| Compound | Space group | System | Theory | Remark | Magnetic moment per atom [μB per atom] | expt. |
|---|---|---|---|---|---|---|
| orthorhombic Mn$_{3}$PtPdNi | Pmm2 | - | GGA-PBEsol | not the ground state | 2.2 | - |
| monoclinic Fe$_{3}$Co$_{2}$Ni | P2/m | +2% biaxial (100) strain at constant perpendicular cell length | LDA | - | 2.1 | - |
| cubic EuBaHfTiO$_{6}$ | F-43m | -2% (001) biaxial strain | r²SCAN | - | 0.7 | - |
| tetragonal HfNi$_{12}$Ga$_{3}$ | P4/mmm | +2% (001) biaxial strain | r²SCAN | - | 0.2 | - |
| LaCo2As2 | I4/mmm | +3% biaxial strain in the (001) plane, other dimensions held | LDA | - | 0.3 | LaCo2As2 (I4/mmm): net moment 0.176 μB/atom (with 1.98 Co atoms per formula unit, at 10 K, from the magnetisation in a field, on a polycrystal) |
| monoclinic CrTaN$_{2}$ | Cm | - | AM05 | not the ground state | 0.4 | - |
| TaMoCo4Ni2 | Amm2 | +1.6% biaxial strain in the (010) plane, other dimensions held | LDA | - | 0.1 | - |
| tetragonal PrBi$_{2}$O$_{4}$I | P4/mmm | uniaxial strain ∥ [100]: -1% | GGA-PBEsol | - | 0.2 | - |
| WVS2Se2 | P3m1 | - | revTPSS | - | 0.1 | - |
| tetragonal AlMoCo$_{6}$ | P4/mmm | - | RPBE | - | 0.5 | - |
| Cs2RbNi2Au5 | Amm2 | - | GGA-PBE | - | 0.1 | - |
| tetragonal LuFeAl$_{2}$O$_{6}$ | P4/mmm | under 2.5 GPa | GGA-PBE | - | 0.5 | - |